First-principles data

compound, symmetry, system, functional, remark, hole effective mass m_h* harmonically averaged over directions [m₀], expt.
orthorhombic Br3CsPb, -, +1% uniaxial strain along [100], r2SCAN+rVV10, -, 1.565, unstrained Br3CsPb (Pnma): hole mass 0.26 m_e (angle-resolved photoelectron spectroscopy)
Li2NbO6Ta, P4/mmm, -, DFT (PBE), doubtful, 1.832, -